DFT results

[r²SCAN+D3(BJ)] MgCdZn₂Te₂Se₂ in No. 5 (remark: doubtful: it includes the strain energy of another functional's geometry): energy of mixing from MgCdZn2Te4 and MgCdZn2Se4 in the I-42m structure = 10.95 meV/atom
[DFT-PBEsol] Mg₄PdIn in No. 97: density of states within about 0.2 eV of the Fermi level = 0.331 states/eV per atom
[MACE-MPA-0 (machine-learned potential)] SrSc₂HfO₆ in No. 146: formation energy = -3.56 eV/atom
[DFT-PBEsol] Ru2Ni3Ag in P4/mmm, on the lattice of Fe2Ni3Ag: lowest optical phonon at the zone centre (negative if imaginary) = 105.8 cm⁻¹
[mBEEF] Ga₂AlSb₂As in No. 44: volume = 26.9 Å³/atom
[SevenNet-l3i5 (machine-learned potential)] Hf₂RuN₃ in No. 139: lowest optical phonon at the zone centre (negative if imaginary) = -220.2 cm⁻¹
[DFT-PBEsol] zinc-blende beryllium sulfide in No. 216: bulk modulus = 97 GPa; vs expt.: bulk modulus = 105 GPa
[DFT (r2SCAN)] TiCu₂Al₃ in No. 6: phonon-limited resistivity at 300 K = 14.1 μΩ cm
[DFT (r2SCAN)] SrNiSn₂Si in No. 107 (remark: without LO-TO splitting): highest zone-center phonon frequency = 336 cm-1
[PET-OMat-S (machine-learned potential)] WAlO₄ in No. 65, -4.5% uniaxial strain along [001] (remark: doubtful: it relaxed to a cell whose proportions differ from the given one's by over 8%; without LO-TO splitting): highest zone-center phonon frequency = 846 cm-1
[PET-MAD-S 1.6 (machine-learned potential)] La₃O₄I in No. 123: volume = 20.6 Å³/atom
[DFT (r2SCAN)] Ca₄BiTe₂Cl in No. 139: density = 4.330 g/cm³, mean distance to the nearest neighbour = 3.140 Å, lattice constant a = 6.305 Å, lattice constant c = 12.73 Å, mean distance from the Bi site to its 6 nearest neighbours = 3.141 Å
[DFT-PBEsol] CdHgZn2S4 in I-4: mean electron effective mass = 0.11 m_e
[hybrid DFT (HSE06)] Cu₂MnSiSe₄ in No. 121 (remark: without LO-TO splitting): highest zone-center phonon frequency = 418 cm-1
[PET-MAD-S 1.6 (machine-learned potential)] In3AlP4 in Pm: volume = 24.3 Å³/atom
[DFT (r2SCAN)] molybdenum diphosphide in No. 12, at 9 GPa (remark: without LO-TO splitting): highest zone-center phonon frequency = 508 cm-1
[DFT-PBEsol] silver phosphate in No. 164, +0.5% uniaxial strain along [11-20] (remark: without LO-TO splitting): highest zone-center phonon frequency = 974 cm-1
[DFT (r2SCAN)] Ba₂Sr₂P₂O in No. 139: mean electron effective mass = 0.27 m_e
[DFT (r2SCAN)] YScGaN₃ in No. 156, +0.5% uniaxial strain along [1-100]: volume = 11.8 Å³/atom
[SOGGA] WAlS₄ in No. 65: formation energy = -0.56 eV/atom
[HSE12] TiW₂Nb₃C₃ in No. 146: volume = 13.0 Å³/atom
[PET-OMAD-S (machine-learned potential)] BaAg2Sn2 in I4/mmm, +1.5% biaxial strain in the (100) plane, other dimensions held: energy relative to the unstrained cell = 4.626 meV/atom, mean in-plane stress, positive in tension = 1.819 GPa
[DFT-PBEsol] Hf₂RuNi in No. 123: volume = 16.1 Å³/atom
[DFT (r2SCAN)] LiCu₂BiS₄ in No. 121, +1.5% biaxial strain in the (001) plane: density of states within about 0.2 eV of the Fermi level = 0.416 states/eV per atom, energy relative to the unstrained cell = 1.410 meV/atom, mean in-plane stress, positive in tension = 0.721 GPa
[DFT-PBEsol] ZnHg₃S₂Te₂ in No. 160: elastic constant C44 = 14.23 GPa, Poisson's ratio (Hill average) = 0.354, longitudinal speed of sound in a polycrystal = 3.167 km/s, transverse speed of sound in a polycrystal = 1.504 km/s, elastic Debye temperature = 165.6 K
[DFT (r2SCAN)] Sc₂GaAlN₄ in No. 82, +1.6% biaxial strain in the (001) plane: lattice constant a = 4.774 Å, lattice constant c = 8.918 Å, density = 3.965 g/cm³, mean distance to the nearest neighbour = 1.968 Å, shortest distance from Ga to its first shell of neighbours = 1.981 Å, longest distance from Ga to its first shell of neighbours = 1.981 Å
[PET-OMAD-S (machine-learned potential)] BaSr₅Si₂O₁₀ in No. 42, -2.4% biaxial strain in the (001) plane: volume = 14.1 Å³/atom
[DFT (LDA)] lead sulfide in No. 129: calculated smallest direct gap = 0.636 eV; vs expt.: PbS (rocksalt, Fm-3m): smallest direct gap = 0.41 eV (300 K, direct)
[HISS+SOC] MgCd3S2Te2 in Pm: calculated smallest direct gap = 1.725 eV, hole mass (harmonic mean over directions) = 0.362 m_e
[DFT (r2SCAN)] HfAl₅ in No. 65, +2% uniaxial strain along [001]: lattice constant a = 4.001 Å, lattice constant b = 12.47 Å, lattice constant c = 4.030 Å, density = 5.175 g/cm³, mean distance to the nearest neighbour = 2.829 Å, shortest distance from Hf to its first shell of neighbours = 2.839 Å
[DFT (r2SCAN)] Mg₂RuH₆ in No. 225: mean electron effective mass = 0.71 m_e
[DFT-PBEsol] LiAgZnIn in No. 216: bulk modulus = 67 GPa